Computed values

[PBEsol] HfTiO4 in P-4m2: ΔE_f = -3.27 eV/atom [observed: HfTiO4 (orthorhombic alpha-PbO2 type, disordered, Pbcn): formation enthalpy = -2034 kJ/mol (powder, 298 K, oxide-melt solution calorimetry with tabulated oxide enthalpies)]
[PBE] ErZr2V3B5 in P63/mmc: ΔE_f = -0.12 eV/atom
[PBE+U] CoSiO3 in R-3, no. 148: ΔE_f = -2.38 eV/atom
[optB88-vdW] Zr2S3Se in Imm2 (remark: doubtful: it includes the strain energy of another functional's geometry): ΔE_f = -1.67 eV/atom
[PBEsol] PtCoGeSi in Pmn2_1, no. 31 (remark: doubtful: it includes the strain energy of another functional's geometry): ΔE_f = -0.51 eV/atom
[PBE] wurtzite MgO in P6_3mc, no. 186: ΔE_f = -2.66 eV/atom [observed: MgO (phase not stated): formation enthalpy = -601.7 kJ/mol (298 K, macrocrystalline)]
[optB86b-vdW] Mg3Na2P2S in P4/mmm, no. 123 (remark: doubtful: it includes the strain energy of another functional's geometry): ΔE_f = -0.65 eV/atom
[PBE] ordered LiTa0.5Nb0.5O3 in R-3, no. 148: ΔE_f = -2.69 eV/atom
[PBEsol] Cu2PtWO6 in R-3: ΔE_f = -1.08 eV/atom
[PET-OMAD-S (machine-learned potential)] MoAl in Cmmm, no. 65: ΔE_f = -0.13 eV/atom
[MACE-MPA-0 (machine-learned potential)] MnCoPt2 in Pmmm, no. 47: ΔE_f = -0.24 eV/atom
[PET-OMAD-S (machine-learned potential)] Zn2PI in P3m1, no. 156: ΔE_f = -0.31 eV/atom
[optB88-vdW] TaNb2C3 in Immm, no. 71: ΔE_f = -0.70 eV/atom
[MACE-MPA-0 (machine-learned potential)] Pb2BiTaO6 in Amm2: ΔE_f = -1.86 eV/atom
[r2SCAN] Co3Al4 in Cm (remark: doubtful: it includes the strain energy of another functional's geometry): ΔE_f = -0.26 eV/atom
[SevenNet-l3i5 (machine-learned potential)] CdAg2Ge in Fm-3m: ΔE_f = 0.09 eV/atom